When double perovskite Ba2CoWO6 ((001)-plane biaxial strain: +1.5%) is calculated with r2SCAN+rVV10, the net magnetization is 0.30 Bohr magnetons per atom. When unstrained Ba2CoWO6 (Fm-3m) is measured, the saturation moment per atom is 0.21 μB (in a saturating field, 1.6 K, pulsed-field magnetization).

When LiNd2AgP4 (space group P-4m2) is calculated with DFT (PBE), the net magnetization is 0.73 Bohr magnetons per atom.

When Rb2Nb4V2O13 (space group C2/m) is calculated with r2SCAN meta-GGA, the net magnetization is 0.00 Bohr magnetons per atom.

We ran vdW-DF-cx on Fe8Co7Ni (space group P4/mmm) and found that its net magnetization is 2.23 Bohr magnetons per atom.

We ran PBE+U on BiNiO2F2 (space group C2/c) and found that its net magnetization is 0.50 Bohr magnetons per atom.

We ran r2SCAN meta-GGA on RuCo (space group Pm-3m) and found that its net magnetization is 1.71 Bohr magnetons per atom.

When CrMnB8 (space group C2/m) is calculated with r2SCAN meta-GGA, the net magnetization is 0.07 Bohr magnetons per atom.

When FeCo2Ni3 (space group P2/m) is calculated with DFT-LDA, the net magnetization is 1.24 Bohr magnetons per atom.

When Mn2NiHgAl4 (space group Pmmm) is calculated with WC, the net magnetization is 0.54 Bohr magnetons per atom.

When VNbO4 (space group Cmmm) ((100)-plane biaxial strain: +2%) is calculated with DFT (PBE), the net magnetization is 0.33 Bohr magnetons per atom.

When HfCrAlC (space group P63mc) (on the lattice of TiCrAlC) is calculated with DFT-LDA, the net magnetization is 0.00 Bohr magnetons per atom.

We ran LAK on LiFeAs (space group P4/nmm) (+0.5% axial strain in the [001] direction) and found that its net magnetization is 0.77 Bohr magnetons per atom.

When CaZrCo10 (space group P6/mmm) is calculated with rev-vdW-DF2, the net magnetization is 1.12 Bohr magnetons per atom.

When GdMnCu4Pb (space group Pnma) is calculated with PBE+U, the net magnetization is 0.51 Bohr magnetons per atom.

We ran DFT (PBE) on Ti2RuIrO8 (space group Cmm2) (-3% axial strain in the [010] direction) and found that its net magnetization is 0.06 Bohr magnetons per atom.

We ran DFT (PBE) on Fe5B2Si (space group I4/mcm) (+0.75% uniaxial strain along [001]) and found that its net magnetization is 1.12 Bohr magnetons per atom. Experiment gives unstrained Fe5B2Si (tetragonal Cr5B3 type, I4/mcm) a saturation moment per atom of 1.133 μB (ceramic, 5 K, SQUID magnetometry).

We ran rSCAN on YTiO3 (space group P63/mmc) and found that its net magnetization is 0.10 Bohr magnetons per atom. Measurements on YTiO3 (orthorhombic GdFeO3-type perovskite, Pnma) find a saturation moment per atom of 0.16 μB (single crystal, magnetometry).

We ran DFT (PBE) on Ca2CoVO6 (space group P4/mmm) and found that its net magnetization is 0.16 Bohr magnetons per atom.

When V2Ni21B6 (space group Fm-3m) is calculated with DFT (PBE), the net magnetization is 0.00 Bohr magnetons per atom.

We ran DFT-LDA on ScVCl6 (space group P-31m) and found that its net magnetization is 0.25 Bohr magnetons per atom.

When Fe3Ni3Si2 (space group Pmmm) ((100)-plane biaxial strain: +2%) is calculated with DFT-LDA, the net magnetization is 0.77 Bohr magnetons per atom.

We ran HSE06 hybrid DFT on TiIrBr6 (space group C2) and found that its net magnetization is 0.12 Bohr magnetons per atom.

When MnFeCo3Ni3 (space group P4mm) ((001)-plane biaxial strain: +2.25%) is calculated with DFT (PBEsol), the net magnetization is 1.39 Bohr magnetons per atom.

When Pt2MnGa (space group Fm-3m) is calculated with DFT (PBEsol), the net magnetization is 1.01 Bohr magnetons per atom.